Calculated properties

Formula; Space group; Case; Functional; Remark; Result; lab value
Zn2Cd2SeTe3; P-4m2; -; DFT-PBEsol; -; calculated band-gap energy 0.70 eV; -
Zn4Cd2MgTe7; R3m; +1.5% (0001) biaxial strain; DFT-r2SCAN; -; calculated Eg (direct) 1.330 eV; -
Al4SnSb2Se; I-42m; -; SCAN+rVV10; doubtful; conduction-band effective mass 0.18 m_e; -
C24H16S2; P2_1/c; under 2 GPa pressure; HSE06+D3; -; "distance from carbon to the furthest atom in its first coordination sphere 1.490 Å; volume change -11.12 %"; -
VRbP2O8; C2/m; -; DFT-PBEsol; doubtful; conduction-band effective mass 1.30 m_e; -
RuLiSi2O6; R3; -; vdW-DF2; -; total magnetic moment per atom 0.10 μ_B/atom; -
In2AgNi2Pd3; R3m; -; DFT-r2SCAN; -; formation enthalpy -0.19 eV per atom; -
InAl5P2Bi4; Cm; -; DFT-PBEsol; -; formation enthalpy -0.01 eV per atom; -
BaSrCa2Se8; P422; -; SCAN; -; mh* (harmonic average over directions) 0.440 m_e; -
PtVS3Se; P3m1; nonmagnetic calculation; r²SCAN+D3(BJ); -; V/N 19.0 A^3/atom; -
Ga2HgPtBa; I-4m2; -; DFT-HSE06; doubtful: it includes the strain energy of another functional's geometry; formation enthalpy -0.56 eV per atom; -
PtLi2H6; Fm-3m; -; TASK; -; calculated Eg (direct) 5.462 eV; -
CS2; P4_2/mnm; -; MACE-MPA-0+D3(BJ) (machine-learned potential); doubtful: it relaxed to a cell whose proportions differ from the given one's by over 8%; lowest ω_opt(Γ) (< 0 if imaginary) -28.51 cm⁻¹; -
Ni7Zr; P-6m2; -; DFT-r2SCAN; -; "volumetric mass density 8.908 g/cm3; mean nearest-neighbour distance 2.474 Å; lattice parameter a 5.117 Å; c lattice constant 4.128 Å; mean distance d_avg of the 12 nearest atoms from the Zr site 2.578 Å"; -
Ca2Sr2P2Se; I4/mmm; under 1 GPa pressure; DFT-HSE06; -; "lattice parameter a 5.169 Å; c lattice constant 15.93 Å; volumetric mass density 3.092 g/cm3; mean nearest-neighbour distance 2.794 Å; mean distance d_avg of the 9 nearest atoms from the P site 3.467 Å"; -
ordered Ge0.9Si0.1; I-4; -; M06-2X; -; calculated band-gap energy 2.83 eV; -
ordered HgS0.4Te0.6; I-4m2; -; SCAN0; -; calculated band-gap energy 0.30 eV; -
FeCrH; Pmma; -0.75% (100) biaxial strain; DFT-PBEsol; -; "DOS near EF (about ±0.2 eV) 0.762 states/eV per atom; strain energy 1.649 meV atom⁻¹; average of the two in-plane principal stresses (tension taken as positive) -4.696 GPa"; -
Pb2Ba2Sb2O; I4/mmm; -; DFT-PBEsol; -; formation enthalpy -0.98 eV per atom; -
ScGeIO6; P312; same cell size and shape as ScPbIO6; mBJ; -; median energy of optical excitations 7.615 eV; -
TaLaSr2O6; C2/m; -1% (001) biaxial strain; DFT-HSE06; -; calculated band-gap energy 5.10 eV; -
La2Mg2Sb2As; I4/mmm; -; DFT-PBEsol; without LO-TO splitting; highest optical phonon frequency at Γ 480 cm⁻¹; -
ordered ZnS0.6Se0.4; Cm; -; DFT-r2SCAN; -; conduction-band effective mass 0.16 m_e; -
Pb2TiBiSe6; R-3; -3% biaxial strain in the (0001) plane; PBEsol+DMFT; -; calculated band-gap energy 0.00 eV; -
Zn4S2SeTe; Aem2; -; Stillinger-Weber (force field); -; "arithmetic mean of the Voigt and Reuss shear moduli 35.44 GPa; modulus of elasticity (Hill average) 93.44 GPa; largest normal-mode wavenumber at the simulation cell's Brillouin-zone center 440.1 cm⁻¹; energy relative to the I-42m ordering -2.724 meV atom⁻¹; VRH Poisson's ratio 0.318; longitudinal wave velocity of the polycrystalline aggregate 5.247 km s⁻¹"; -
Pb2B2SiO7; P-421m; -; DFT-r2SCAN; -; V/N 11.6 A^3/atom; -
AlRhCo2; P4/mmm; -; MACE-MPA-0 (machine-learned potential); -; formation enthalpy -0.29 eV per atom; -
Pt3Ni5; R-3m; at 2.5 GPa; DFT-r2SCAN; -; V/N 12.6 A^3/atom; -
W2Ru7Co; P3m1; -; DFT (LDA); doubtful: it includes the strain energy of another functional's geometry; formation enthalpy 0.09 eV per atom; -
BiAgCa2Te4; P2/m; -; PET-MAD-S 1.6 (machine-learned potential); -; lowest ω_opt(Γ) (< 0 if imaginary) 18.47 cm⁻¹; -
NbNO2F6; C2/m; -; SevenNet-l3i5+D3(BJ) (machine-learned potential); doubtful: it relaxed to a cell whose proportions differ from the given one's by over 8%; compression modulus 8 GPa; -
C6H6O4; P21; at 1 GPa; SevenNet-0+D3(BJ) (machine-learned potential); -; V/N 8.8 A^3/atom; C6H6O4 (P21) at ambient pressure: volume 9.73 Å³/atom (173 K, diffraction)